First-principles data

## orthorhombic InMgNiRh (Pmmm, No. 47)
r2SCAN results
remark: doubtful: the cell and its end members may not have kept one structure
ΔE_mix vs. P4/mmm RhNiMg2 and P4/mmm RhNiIn2: -84.84 meV/atom

## monoclinic Ga2Se3
r2SCAN results
bulk modulus K: 34 GPa
lab value: bulk modulus = 51 GPa (powder, high-pressure X-ray diffraction)